## La2NiGa10 intermetallic (space group #139)
MACE-MPA-0 (machine-learned potential) results
mean atomic volume: 19.5 Å^3/atom

## copper cadmium tin selenide (Cu2CdSnSe4) (space group #5)
GGA-PBEsol results
mean atomic volume: 24.1 Å^3/atom
experiment: Cu2CdSnSe4 (I-42m): volume = 24.26 Å³/atom (diffraction)